Computed values

Within GGA-PBE, Al₂GaN₂Sb (space group P2₁) is found to have a density of 4.954 g/cm³, a mean nearest-neighbor separation of 2.066 angstrom, an a of 6.041 angstrom, a b lattice parameter of 5.626 angstrom, a c of 6.146 angstrom and a β (conventional cell) of 118.6 degrees. MoGe (space group P6/mmm) was studied in GGA-PBE (remark: doubtful), where its density equals 7.655 g/cm³. Sc2AuGaGe2 (space group Pmm2) was studied in GGA-PBEsol, where its density equals 7.909 g/cm³, its mean nearest-neighbor separation equals 2.625 angstrom, its a equals 3.228 angstrom, its b lattice parameter equals 4.383 angstrom, its c equals 7.446 angstrom and its avg. NN distance at the Ga site (3 neighbors) equals 2.492 angstrom. TlFeO3 (space group R-3c) (spins alternating (0001) planes) was studied in GGA-PBE, where its density equals 8.564 g/cm³ and its mean nearest-neighbor separation equals 2.064 angstrom. BiScO₃ (space group R3c) was studied in GGA-PBE, where its density equals 7.103 g/cm³, its mean nearest-neighbor separation equals 2.120 angstrom, its a equals 5.783 angstrom, its c equals 14.62 angstrom and its avg. NN distance at the Bi site (6 neighbors) equals 2.422 angstrom. Within GGA-PBEsol, strontium nitride bromide (space group R-3m) is found to have a density of 4.680 g/cm³, a mean nearest-neighbor separation of 2.764 angstrom, an a of 3.893 angstrom, a c of 21.83 angstrom and an avg. NN distance at the Sr site (3 neighbors) of 2.612 angstrom. In experiments on it, a = 3.932, c = 21.838 Å (diffraction). B2 NiAl (space group Pm-3m) (-2.4% uniaxial strain along [001]) was studied in GGA-PBE, where its density equals 5.903 g/cm³, its mean nearest-neighbor separation equals 2.502 angstrom, its minimum first-shell distance around Ni equals 2.502 angstrom, its maximum first-shell bond length around nickel equals 2.502 angstrom and its average transverse strain equals 0.997 %. In the lab, unstrained NiAl (B2, Pm-3m) shows a density of 5.9 g/cm³. Within r²SCAN, TiZrSn₂O₆ (space group R3m) is found to have a density of 5.766 g/cm³, a mean nearest-neighbor separation of 2.004 angstrom, an a of 5.749 angstrom, a c of 14.27 angstrom and a shortest Sn nearest-neighbor distance of 2.217 angstrom. In3AlO6 (space group R32) (R3 order with 38% unlike pairs) was studied in GGA-PBEsol, where its density equals 6.666 g/cm³, its mean nearest-neighbor separation equals 2.013 angstrom, its a equals 5.338 angstrom and its c equals 28.31 angstrom. Within PBE+D3(BJ), SnTaSe₄ (space group P-3m1) is found to have a density of 7.508 g/cm³, a mean nearest-neighbor separation of 2.675 angstrom, an a of 3.586 angstrom, a c of 24.46 angstrom and an avg. NN distance at the Sn site (6 neighbors) of 2.727 angstrom. Within DFT-LDA, SnTe2 (space group Fd-3m) is found to have a density of 6.998 g/cm³, a mean nearest-neighbor separation of 2.959 angstrom, an a of 11.24 angstrom and an avg. NN distance at the Te site (3 neighbors) of 2.959 angstrom. ordered HgS₀.₆Te₀.₄ (space group I-4m2) was studied in GGA-PBE, where its density equals 7.323 g/cm³, its mean nearest-neighbor separation equals 2.694 angstrom, its a equals 4.450 angstrom, its c equals 31.02 angstrom and its avg. NN distance at the Hg site (4 neighbors) equals 2.716 angstrom. Within GGA-PBEsol, selenium (space group C2/m) is found to have a density of 5.992 g/cm³, a mean nearest-neighbor separation of 2.663 angstrom, an a of 6.725 angstrom, a b lattice parameter of 3.801 angstrom, a c of 5.138 angstrom and a β (conventional cell) of 91.16 degrees. Measurements on Se (hexagonal (metallic), P3121) find a density of 4.79 g/cm³. Within GGA-PBEsol, S (space group C2/m) is found to have a density of 3.149 g/cm³, a mean nearest-neighbor separation of 2.361 angstrom, an a of 6.263 angstrom, a b lattice parameter of 3.447 angstrom, a c of 4.707 angstrom and a β (conventional cell) of 93.51 degrees. In experiments on S (octahedral (orthorhombic), Fddd), the density is 2.07 g/cm³ (273 K). ZrPbCa₂O₆ (space group Fm-3m) was studied in GGA-PBEsol, where its density equals 5.544 g/cm³, its mean nearest-neighbor separation equals 2.224 angstrom, its a equals 8.285 angstrom and its avg. NN distance at the Ca site (12 neighbors) equals 2.929 angstrom. Within GGA-PBE, Mg5S4Te (space group I-4m2) is found to have a density of 2.504 g/cm³, a mean nearest-neighbor separation of 2.510 angstrom, an a of 4.159 angstrom, a c of 28.93 angstrom and an avg. NN distance at the Mg site (4 neighbors) of 2.537 angstrom. TiNbPbSrO₆ (space group I-4) was studied in DFT-LDA, where its density equals 7.248 g/cm³, its mean nearest-neighbor separation equals 2.098 angstrom, its a equals 5.548 angstrom, its c equals 7.913 angstrom and its avg. NN distance at the Nb site (6 neighbors) equals 1.990 angstrom. Al₂ScYN₄ (space group C2) was studied in GGA-PBEsol, where its density equals 4.725 g/cm³, its mean nearest-neighbor separation equals 2.088 angstrom, its a equals 6.267 angstrom, its b lattice parameter equals 12.61 angstrom, its c equals 5.348 angstrom and its β (conventional cell) equals 125.8 degrees. Within r²SCAN, Ti2C (space group Fd-3m) (+3% biaxial strain in the (001) plane) is found to have a density of 4.354 g/cm³, a mean nearest-neighbor separation of 2.088 angstrom, a minimum first-shell distance around C of 2.088 angstrom, a maximum first-shell bond length around carbon of 2.133 angstrom and an εzz (z normal to the (001) plane) of -3.509 %. Within GGA-PBE, MoTa₅C₆ (space group P-3m1) is found to have a density of 13.40 g/cm³, a mean nearest-neighbor separation of 2.226 angstrom, an a of 3.156 angstrom, a c of 15.41 angstrom and an avg. NN distance at the Mo site (6 neighbors) of 2.214 angstrom. Within GGA-PBEsol, PbGe₇ (space group P3m1) is found to have a density of 5.981 g/cm³, a mean nearest-neighbor separation of 2.495 angstrom, an a of 4.099 angstrom, a c of 13.65 angstrom and an avg. NN distance at the Pb site (4 neighbors) of 2.660 angstrom. Within r²SCAN, Zr₄GeAs₇ (space group Pm) is found to have a density of 6.960 g/cm³, a mean nearest-neighbor separation of 2.729 angstrom, an a of 6.776 angstrom, a b lattice parameter of 3.702 angstrom, a c of 9.148 angstrom and a β (conventional cell) of 90.03 degrees. Within GGA-PBEsol, lanthanum niobate (space group Cmmm) is found to have a density of 5.638 g/cm³, a mean nearest-neighbor separation of 2.042 angstrom, an a of 7.216 angstrom, a b lattice parameter of 7.381 angstrom, a c of 3.271 angstrom and an avg. NN distance at the La site (6 neighbors) of 2.375 angstrom. In experiments on LaNbO4 (monoclinic, C2/c), the density is 5.906 g/cm³ (powder, X-ray density, XRD unit cell). β-NaFeO2-type zinc germanium nitride was studied in GGA-PBEsol, where its density equals 6.053 g/cm³, its mean nearest-neighbor separation equals 1.906 angstrom, its a equals 5.459 angstrom, its b lattice parameter equals 6.420 angstrom, its c equals 5.198 angstrom and its shortest Zn nearest-neighbor distance equals 2.015 angstrom. Experiment gives it a = 5.467, b = 6.446, c = 5.191 Å (powder XRD, on the paper's own axes). Within rVV10, GeSnS3Se (space group P3m1) is found to have a density of 4.440 g/cm³, a mean nearest-neighbor separation of 2.581 angstrom, an a of 3.669 angstrom, a c of 11.76 angstrom and an avg. NN distance at the Ge site (6 neighbors) of 2.571 angstrom. palladium ditelluride (space group Pa-3) was studied in rev-vdW-DF2, where its density equals 8.185 g/cm³, its mean nearest-neighbor separation equals 2.744 angstrom, its a equals 6.645 angstrom and its avg. NN distance at the Te site (3 neighbors) equals 2.744 angstrom. Measurements on PdTe2 (Cd(OH)2 (C6) type, P-3m1) find a density of 8.3 g/cm³ (single crystal, X-ray density). Within GGA-PBE, ordered Sn₀.₂₅Si₀.₇₅O₂ (space group Pmmm) is found to have a density of 4.978 g/cm³ and a mean nearest-neighbor separation of 1.816 angstrom. A15 trivanadium silicide (space group Pm-3n) was studied in GGA-PBE, where its density equals 5.779 g/cm³, its mean nearest-neighbor separation equals 2.420 angstrom, its a equals 4.702 angstrom and its avg. NN distance at the V site (14 neighbors) equals 2.732 angstrom. Experimentally, it has a density of 5.74 g/cm³ (cubic) and a = 4.727 Å (A15). Within GGA-PBE, In₂GdLu (space group Fm-3m) is found to have a density of 8.814 g/cm³, a mean nearest-neighbor separation of 3.252 angstrom, an a of 7.509 angstrom and an avg. NN distance at the Gd site (8 neighbors) of 3.252 angstrom. Within r²SCAN+rVV10, PbSnSeTe (space group Pm) is found to have a density of 7.086 g/cm³, a mean nearest-neighbor separation of 2.961 angstrom, an a of 4.502 angstrom, a b lattice parameter of 4.414 angstrom, a c of 12.56 angstrom and a β (conventional cell) of 91.11 degrees. BNO4 (space group I-4) was studied in GGA-PBEsol, where its density equals 3.050 g/cm³, its mean nearest-neighbor separation equals 1.396 angstrom, its a equals 4.013 angstrom, its c equals 6.004 angstrom and its avg. NN distance at the N site (4 neighbors) equals 1.380 angstrom. Within GGA-PBE, zirconium germanate (space group Pmn2₁) is found to have a density of 5.520 g/cm³, a mean nearest-neighbor separation of 1.962 angstrom, an a of 3.122 angstrom, a b lattice parameter of 9.408 angstrom, a c of 4.668 angstrom and an avg. NN distance at the Zr site (6 neighbors) of 2.096 angstrom.